DFT results

HSE06@PBE predicts that a sheet of WMoO4Br4 (space group Pm) (2 layers) has a calculated band-gap energy of 2.17 eV.
HSE06 hybrid DFT gives B3 TiC a calculated band-gap energy of 1.13 eV.
r2SCAN+rVV10 predicts that a sheet of HfSSe (space group C2/m) (2 layers) has a calculated band-gap energy of 0.97 eV.
HSE06@PBE predicts that In$_3$P$_2$As (11$\bar{2}$0) (space group No. 156) (film 8.4 angstroms in thickness) has a calculated band-gap energy of 1.74 eV.
HSE06 hybrid DFT gives CaCl2-type CaBr$_2$ a calculated band-gap energy of 6.00 eV.
HSE06@PBE gives ordered Ga$_{0.8}$Al$_{0.2}$As (100) (space group No. 44) (film 6.0 angstroms in thickness) a calculated band-gap energy of 0.77 eV. In the lab, Ga0.8Al0.2As (alloy, F-43m) shows a band gap of 1.7 eV (film, host layers of quantum well solar cell).
HSE06@PBE gives AlBN2 (space group Cm) a calculated band-gap energy of 4.27 eV.
r2SCANh+D4 gives GaSb (space group No. 119) a calculated band-gap energy of 0.51 eV. Measurements on GaSb (sphalerite, F-43m) find a band gap of 0.72 eV (at Γ).
r2SCAN meta-GGA gives CoCuAl (110) (space group No. 216) (film 3.9 angstroms in thickness) a calculated band-gap energy of 0.00 eV.
r2SCAN meta-GGA gives tetragonal BiOBr (space group P4/nmm) a calculated band-gap energy of 2.54 eV. As measured, it has a band gap of 2.7 eV (matlockite, indirect, approximate value).
RPBE gives ordered Hf$_{0.5}$Ti$_{0.5}$GeSi (100) (space group No. 5) (film 4.4 angstroms in thickness) a calculated band-gap energy of 0.00 eV.
HSE06@PBE predicts that Ga$_2$AlAs$_2$Sb (010) (space group No. 8) (film 8.4 angstroms in thickness) has a calculated band-gap energy of 1.56 eV.
HSE03 predicts that a sheet of ZrTiTe2Se2 (remark: doubtful: the step to a band edge, which was taken from another method's bands, may not hold here) has a calculated band-gap energy of 0.00 eV.
HSE06 hybrid DFT predicts that LiGaO$_2$ (space group No. 141) has a calculated band-gap energy of 5.21 eV. Measurements on LiGaO2 (Pna21) find a band gap of 5.6 eV (powder, optical band gap).
PBE0@PBE predicts that ordered GeS$_{0.2}$Se$_{0.2}$Te$_{0.6}$ (space group No. 8) has a calculated band-gap energy of 1.47 eV.
DFT-LDA gives B2 MgRh (110) (film 11.0 angstroms in thickness) a calculated band-gap energy of 0.00 eV.